Calculated properties

| formula | space group | case | functional | remark | result | experimental value |
|---|---|---|---|---|---|---|
| SiO₂ | Pnma, #62 | - | MACE-MPA-0 (machine-learned potential) | - | volume 12.6 Å³ per atom | SiO2 (P3221): volume 13.03 Å³/atom (diffraction) |
| gamma-Cu3Sn | Fm-3m | - | MACE-MPA-0 (machine-learned potential) | - | energy relative to the Pmmn structure 51.28 meV/atom | - |
| alpha-SnO | P4/nmm | - | rev-vdW-DF2 | - | bulk modulus 39 GPa | bulk modulus 35 GPa (powder, energy-dispersive X-ray diffraction under pressure) |
| ordered BaZr₀.₅Ti₀.₅O₃ | P4/mmm, #123 | uniaxial [001] strain of +3% | rigid-ion Morse (force field) | doubtful | energy relative to the unstrained cell 8.708 meV/atom; uniaxial stress, positive in tension 6.420 GPa | - |
| Zn₄HfGeSi₂N₈ | P1, #1 | - | HSE06@PBE | - | computed band gap 3.72 eV | - |
| Au₉HgSn₂ | C2, #5 | (001) biaxial strain, ε = +3% | DFT-r2SCAN | - | longest distance from Sn to its first shell of neighbours 3.427 Å; strain normal to the (001) plane -3.682 % | - |
| monoclinic HfO2 | P21/c | - | mBJ | - | computed band gap 5.71 eV | band gap 5.7 eV (monoclinic) |
| α-NiS | P6₃/mmc, #194 | P63/mmc symmetry prior to optimization | DFT-PBEsol | doubtful: it includes the strain energy of another functional's geometry | energy relative to the P-3m1 structure -0.03 meV/atom | - |
| MgAgZnGe | F4̄3m, #216 | in the MgAgZnSn lattice | DFT-PBEsol | - | mean distance to the nearest neighbour 2.922 Å; mean distance from the Ge site to its 8 nearest neighbours 2.922 Å | - |
| MgCdTe2 | R3m | - | optB88-vdW | - | volume 34.9 Å³ per atom | - |
| YIrC₂ | Amm2, #38 | in the YCoC₂ lattice | RPBE | - | density of states within about 0.2 eV of the Fermi level 0.316 states/eV per atom; mean Fermi velocity 4.094 10⁵ m/s | - |
| ZnSn4S5 | I4/mmm | - | DFT-PBEsol | - | computed band gap 0.00 eV | - |